sodium antimony disulfide [C2/c] by HSE06+D3 -> E_f -0.80 eV per atom
La4PdCu3 intermetallic [Pmm2], gap: HSE06, wavelength: 365, period: 100, width: 30, height: 150 by PBEsol, with independent particles -> n (film, λ = 365 nm) 2.10, imaginary part of the film's refractive index at 365 nm 2.47
cadmoindite (cadmium indium sulfide) by DFT (r2SCAN) -> E_f -0.82 eV per atom
zinc tungstate [P2/c], temperature: 300 by hybrid DFT (HSE06) -> c-axis lattice thermal conductivity at 300 K from the Boltzmann transport equation with HSE06 5.44 W/(m·K); vs lab value: thermal conductivity = 4.54 W/(m K) (along c, 300 K, steady-state longitudinal heat flow)
rubidium hafnium sulfide (Rb2HfS4) [Pbca] by hybrid DFT (HSE06) -> calculated minimum vertical gap between the valence and conduction bands 3.11 eV
Ca3BiP [Pm-3m] by hybrid DFT (HSE06) -> average volume per atom 31.7 Å3/atom
Ba3As2P [P-62m] by DFT (r2SCAN) -> crystal density 4.64 g/cm^3, energy relative to competing phases 2 meV per atom, crystal binding energy relative to isolated atoms 3.82 eV per atom
Hf2Zr3N4 [P-3m1] by DFT (r2SCAN) -> E_f -1.73 eV per atom